Calculated properties

monoclinic BaSrTi2O6 (Pm, No. 6) / HSEsol / calculated direct band gap: 4.017 eV; vs lab value: BaSrTi2O6 (alloy, Pm-3m): smallest direct gap 3.96 eV (film, optical transmittance)
tetragonal LuIn2Ge (P4/mmm, No. 123) / PET-MAD-S 1.6 (machine-learned potential) / bulk elastic modulus: 68 GPa
Ga3AlO6 (Cm), -2.4% biaxial strain in the (100) plane, other dimensions held / DFT (PBE) / mean distance to the closest neighbouring atom: 1.829 Å / shortest Ga–X distance (X in the first shell): 1.821 Å / largest Ga–ligand distance in the first coordination shell: 2.069 Å
monoclinic SnGeO2 (P21/m, No. 11) / HSE06@PBE / calculated band gap: 1.93 eV